Calculated properties

Ca3MgSe4 in No. 44 by MACE-MPA-0 (machine-learned potential) → G_VRH 14.36 GPa, E_Hill 38.54 GPa, maximum zone-centre vibrational frequency of the computational cell 228.7 1/cm, polycrystalline Poisson's ratio ν (Hill average) 0.342, longitudinal wave velocity of the polycrystalline aggregate 4.373 km/s, aggregate shear-wave velocity VS 2.143 km/s
In2GaAl2As5 in No. 119 by PET-OMAD-S (machine-learned potential) → G_VRH 29.61 GPa, E_Hill 76.36 GPa, C11 107.5 GPa, C12 26.64 GPa, C13 47.44 GPa, C33 86.60 GPa
ZrRuCl6 in No. 157 by rVV10 → G_VRH 9.12 GPa, E_Hill 23.52 GPa, C11 27.79 GPa, C12 8.03 GPa, C13 8.49 GPa
Ga7As6Sb in No. 119 by PET-MAD-S 1.6+D3(BJ) (machine-learned potential) → G_VRH 39.59 GPa, E_Hill 98.22 GPa, C11 122.5 GPa, C12 21.78 GPa, C13 44.93 GPa, C33 99.40 GPa
Pt in Fm-3m by PET-OMAD-S (machine-learned potential) → G_VRH 39.66 GPa, E_Hill 113.3 GPa, C11 296.9 GPa, C12 246.9 GPa, C44 54.09 GPa, polycrystalline Poisson's ratio ν (Hill average) 0.428 [observed: shear modulus 63 GPa, Young's modulus 169 GPa (polycrystal, 293 K, annealed at 700 C, dynamic), C11 346.7 GPa (cubic, single crystal), C12 250.7 GPa (single crystal, 300 K), C44 76.5 GPa (fcc), Poisson's ratio 0.38 (polycrystal, 295 K)]
CaLaCu2As2 in No. 164 by SevenNet-0 (machine-learned potential) → G_VRH 24.55 GPa, E_Hill 66.00 GPa, C11 127.5 GPa, C12 72.84 GPa, C13 47.52 GPa, C33 78.38 GPa
Pd9Ag2Au in No. 164 by EAM (force field) → G_VRH 42.84 GPa, E_Hill 118.8 GPa, maximum zone-centre vibrational frequency of the computational cell 204.2 1/cm, Pd3Ag–Pd3Au mixing energy (Pm-3m endmembers as reference) -4.084 meV per atom, polycrystalline Poisson's ratio ν (Hill average) 0.387, longitudinal wave velocity of the polycrystalline aggregate 4.317 km/s
GeSi5 in No. 10 by PET-OMAD-S (machine-learned potential) → G_VRH 48.69 GPa, E_Hill 122.4 GPa, polycrystalline Poisson's ratio ν (Hill average) 0.257, empirical-model Hv 7.353 GPa, longitudinal wave velocity of the polycrystalline aggregate 7.182 km/s, aggregate shear-wave velocity VS 4.106 km/s
HfV5W2 in No. 139 by PET-MAD-S 1.6 (machine-learned potential) → G_VRH 45.70 GPa, E_Hill 126.0 GPa, C11 247.6 GPa, C12 132.2 GPa, C13 136.1 GPa, C33 250.3 GPa
Mo6RuAl in No. 200 by DFT (PBEsol) → G_VRH 90.56 GPa, E_Hill 243.7 GPa, C11 460.2 GPa, C12 163.7 GPa, C44 64.36 GPa, polycrystalline Poisson's ratio ν (Hill average) 0.345
CaMgBiCl in R-3m by PET-OMAD-S+D3(BJ) (machine-learned potential) → G_VRH 23.49 GPa, E_Hill 59.42 GPa, C11 67.44 GPa, C12 32.34 GPa, C13 26.67 GPa, C33 72.69 GPa
LuGe2NbO8 in No. 82 by PET-MAD-S 1.6+D3(BJ) (machine-learned potential) → G_VRH 87.11 GPa, E_Hill 229.3 GPa, C11 398.7 GPa, C12 169.6 GPa, C13 125.1 GPa, C33 279.4 GPa